Formula, Space group, Case, measured, Method, Remark, Result
rhombohedral Al3As4In2P, R3m, "neutral arsenic-site vacancy (next to 4 In), 40-atom cell, from the pure elements", -, DFT (LDA), doubtful: it includes the strain energy of another functional's geometry, formation enthalpy 2.37 eV
tetragonal Ba2Se4Ti, I4/mmm, "(100) surface plane, 4.9 Å film", -, DFT (r2SCAN), -, surface energy γ 0.33 J m-2
rhombohedral GaIn4N5, R3m, "neutral nitrogen-site vacancy (site 1 of 5), 30-atom cell", "Ga0.2In0.8N (alloy, P63mc): band gap 0.98 eV (film, 10 K, photoluminescence)", r2SCAN+D3(BJ), -, calculated widest band gap in the vicinity of the Fermi level 0.650 eV; calculated energy gap between occupied and unoccupied states 0.000 eV
Ba2GeO4, I4/mmm, "(001) surface, 6.5 Å film", -, DFT (PBEsol), -, conduction band minimum below the vacuum level 1.03 eV
Nb5Te4, I4/m, "Ir substituting for Nb (7-fold site), 1 in 15", -, vdW-DF3-opt2, -, N(E) within ~0.4 eV of EF 0.660 states/eV per atom
trigonal Cs2I6U, P-3m1, "(10-10) surface plane, 14.3 Å film", -, DFT (r2SCAN), -, calculated band gap 0.91 eV
Ta3Nb2N5, P-6m2, "C substituting for N (next to 6 Nb), 20% C", -, AM05, -, N(E) within ~0.4 eV of EF 0.313 states/eV per atom
Cs2ZrCl4Br2, C2/m, -, -, hybrid DFT (HSE06), doubtful, hole conductivity effective mass (directional harmonic mean) 3.197 mₑ
tetragonal AlCu6Ni, P4/mmm, "silver on the copper site (next to 2 Al, 8 Cu and 2 Ni), 1 in 24", -, SG4, -, N(E) within ~0.4 eV of EF 0.385 states/eV per atom
cubic AlNbV2, Fm-3m, "tungsten on the niobium site, 1 in 8", -, DFT (PBEsol), -, lattice parameter along the a axis 6.170 angstrom; average of the 8 shortest interatomic distances from the doping site 2.636 angstrom; relative change in volume per atom -0.789 %
Ta3Au2, I4/mmm, "(001) surface, 15.2 Å film", -, r2SCAN+SOC, -, surface energy γ 1.88 J m-2
monoclinic F2O3Sr4, C2/m, "(010) surface plane, 3.6 Å film", -, DFT (r2SCAN), -, mean nearest-neighbour distance 2.281 angstrom; z_max − z_min of the slab's atomic positions 2.105 angstrom; shortest interatomic distance 2.216 angstrom